Computed values

At the PBEsol level, Li3Au in No. 225 shows a mass density of 6.038 g cm⁻³, an average nearest-neighbor distance ⟨dNN⟩ of 2.689 angstrom, a unit cell dimension a of 6.211 angstrom and a mean distance between the gold site and the 8 closest atoms of 2.689 angstrom. When it is measured, a = 6.302 Å (diffraction). At the PBEsol level, Ga2AlP2N in No. 8 shows a mass density of 4.007 g cm⁻³, an average nearest-neighbor distance ⟨dNN⟩ of 2.077 angstrom, a unit cell dimension a of 12.03 angstrom, a lattice constant b of 3.626 angstrom, a unit-cell parameter c of 5.071 angstrom and a lattice angle β of the conventional cell of 114.7 °.